Computed values

We ran DFT-PBEsol on MnGa (space group P213) (remark: doubtful) and found that its density of states within about 0.2 eV of the Fermi level is 0.891 states/eV per atom.

When Hg3 Se1 Te2 (space group P-3m1, No. 164) is calculated with DFT-r2SCAN (remark: doubtful), the density of states within about 0.2 eV of the Fermi level is 0.455 states/eV per atom.

When S2 Te2 Ti1 W1 (space group P3m1, No. 156) is calculated with rVV10, the density of states within about 0.2 eV of the Fermi level is 0.431 states/eV per atom.

We ran DFT-r2SCAN on In1 Pd1 Sn4 Y2 (space group P4/mmm, No. 123) and found that its density of states within about 0.2 eV of the Fermi level is 0.456 states/eV per atom.

We ran PBE+D3 on Cl3 Na2 (space group R-3c, No. 167) and found that its density of states within about 0.2 eV of the Fermi level is 0.763 states/eV per atom.

We ran LAK on Al2 As1 In1 Sr1 (space group P3m1, No. 156) and found that its density of states within about 0.2 eV of the Fermi level is 0.339 states/eV per atom.

We ran LAK on IrOTe (space group P3m1) and found that its density of states within about 0.2 eV of the Fermi level is 0.970 states/eV per atom and its mean Fermi velocity is 2.466 10⁵ m/s.

We ran DFT-PBEsol on Mo1 Si6 W2 (space group C2/m, No. 12) (biaxial ε_∥ = +0.75%, (001) plane) and found that its density of states within about 0.2 eV of the Fermi level is 0.092 states/eV per atom, its energy relative to the unstrained cell is 2.445 meV/atom and its mean in-plane stress, positive in tension is 3.902 GPa.

When C5 Hf1 Ta2 V2 (space group Immm, No. 71) is calculated with SCAN (remark: doubtful: the k-mesh, or the interpolation on it, may be too coarse), the density of states within about 0.2 eV of the Fermi level is 0.360 states/eV per atom.

When Cl1 Co2 N1 (space group P3m1, No. 156) is calculated with DFT-PBEsol (remark: doubtful), the density of states within about 0.2 eV of the Fermi level is 1.043 states/eV per atom, the mean Fermi velocity is 1.309 10⁵ m/s, the spin polarisation near the Fermi level is -37.84 % and the largest spin moment on one atom is 1.624 μB.

We ran PBEsol+SOC on Au1 Ge1 Sc1 (space group P63mc, No. 186) (+3% (11-20) biaxial strain, out-of-plane dimension fixed) (remark: doubtful: the average over energy may be far from the value at the Fermi level itself, and can even change the other way) and found that its density of states within about 0.2 eV of the Fermi level is 0.358 states/eV per atom.

Experiment gives Ir (Fm-3m) a shear modulus of 210 GPa (fcc), a Young's modulus of 517 GPa (fcc, 293 K, static), a C11 of 600 GPa (fcc, single crystal, 298 K) and a C12 of 242 GPa (single crystal, 300 K). We ran DFT-r2SCAN on Ir and found that its density of states within about 0.2 eV of the Fermi level is 0.904 states/eV per atom, its mean Fermi velocity is 7.981 10⁵ m/s, its shear modulus (Hill average) is 239.5 GPa, its Young's modulus (Hill average) is 593.3 GPa, its elastic constant C11 is 635.5 GPa and its elastic constant C12 is 250.0 GPa.

We ran DFT (LDA) on SmMn2Si2 (space group I4/mmm) (-1% biaxial strain in the (001) plane) and found that its density of states within about 0.2 eV of the Fermi level is 2.429 states/eV per atom, its spin polarisation near the Fermi level is 77.38 % and its largest spin moment on one atom is 5.377 μB.

We ran DFT-PBEsol on KLaPt2Sb2 (space group Pmm2) (-1.5% biaxial strain in the (001) plane) and found that its density of states within about 0.2 eV of the Fermi level is 0.559 states/eV per atom.

When Ge6 V2 W1 (space group C222, No. 21) is calculated with DFT-PBE, the density of states within about 0.2 eV of the Fermi level is 0.512 states/eV per atom.

When Nb (P = 12 GPa) is calculated with DFT-r2SCAN, the density of states within about 0.2 eV of the Fermi level is 1.357 states/eV per atom and the mean Fermi velocity is 6.223 10⁵ m/s.

When Ce1 Ge1 Ni2 Si1 (space group I4mm, No. 107) (+3.38% shear, axes [001] and [110]) is calculated with TPSS, the density of states within about 0.2 eV of the Fermi level is 1.247 states/eV per atom.

We ran RPBE on C1 N1 Sc2 (space group R-3m, No. 166) and found that its density of states within about 0.2 eV of the Fermi level is 0.512 states/eV per atom and its mean Fermi velocity is 4.061 10⁵ m/s.

When Co6 Mo1 Ta1 (space group P4/mmm, No. 123) (biaxial ε_∥ = +4.5%, (001) plane) is calculated with DFT-PBE, the density of states within about 0.2 eV of the Fermi level is 0.773 states/eV per atom, the spin polarisation near the Fermi level is -44.54 %, the energy relative to the unstrained cell is 44.69 meV/atom and the mean in-plane stress, positive in tension is 12.80 GPa.

We ran DFT-PBE on a sheet of TaRe2S5Se and found that its density of states within about 0.2 eV of the Fermi level is 0.401 states/eV per atom.

We ran DFT-PBE on Au4 Br2 Cl1 N3 (space group C2, No. 5) (uniaxially strained by +3% along [100]) (remark: doubtful) and found that its density of states within about 0.2 eV of the Fermi level is 0.314 states/eV per atom.

We ran revPBE on Bi1 Na1 Nb1 O6 Sr1 (space group F-43m, No. 216) and found that its density of states within about 0.2 eV of the Fermi level is 0.174 states/eV per atom.

We ran DFT-PBEsol on LaAlGe (space group I41md) and found that its density of states within about 0.2 eV of the Fermi level is 0.184 states/eV per atom.

When NbSbI (space group P3m1) is calculated with DFT (LDA), the density of states within about 0.2 eV of the Fermi level is 0.878 states/eV per atom and the mean Fermi velocity is 3.396 10⁵ m/s.

When ordered Hf0.5Ti0.5N (space group P4/mmm, No. 123) (+3.6% shear, axes [100] and [001]) is calculated with DFT-r2SCAN, the density of states within about 0.2 eV of the Fermi level is 0.395 states/eV per atom, the mean Fermi velocity is 7.556 10⁵ m/s, the energy relative to the unstrained cell is 6.144 meV/atom and the shear stress is 5.329 GPa.

We ran SCAN on C2 Ge1 Re4 Sn1 Y2 (space group Amm2, No. 38) and found that its density of states within about 0.2 eV of the Fermi level is 0.610 states/eV per atom.

When Fe1 Ni1 Pd1 Pt1 (space group P4/mmm, No. 123) (+2.4% (001) biaxial strain, out-of-plane dimension fixed) is calculated with DFT-r2SCAN, the density of states within about 0.2 eV of the Fermi level is 0.591 states/eV per atom, the spin polarisation near the Fermi level is -47.92 % and the largest spin moment on one atom is 3.379 μB.

When Al1 Ga3 N3 P1 (space group P3m1, No. 156) (+4.5% shear, axes [0001] and [1-100]) is calculated with DFT-PBE, the density of states within about 0.2 eV of the Fermi level is 0.058 states/eV per atom.

When Ba3 C1 (space group P63/mcm, No. 193) is calculated with DFT-PBE, the density of states within about 0.2 eV of the Fermi level is 0.938 states/eV per atom.

We ran DFT-PBE on Ga4 Pd4 Sr1 Zr1 (space group P4mm, No. 99) (biaxial ε_∥ = -4.5%, (001) plane) and found that its density of states within about 0.2 eV of the Fermi level is 0.673 states/eV per atom, its energy relative to the unstrained cell is 21.31 meV/atom and its mean in-plane stress, positive in tension is -3.468 GPa.

We ran optB88-vdW on SnWS2Se2 (space group P3m1) (on the lattice of SnGeS2Se2) and found that its density of states within about 0.2 eV of the Fermi level is 0.336 states/eV per atom.

We ran DFT-PBE on ordered ScGe0.5Si0.5 (space group Amm2, No. 38) (+1% (001) biaxial strain, out-of-plane dimension fixed) and found that its density of states within about 0.2 eV of the Fermi level is 0.515 states/eV per atom, its mean Fermi velocity is 4.358 10⁵ m/s, its energy relative to the unstrained cell is 2.882 meV/atom and its mean in-plane stress, positive in tension is 2.387 GPa.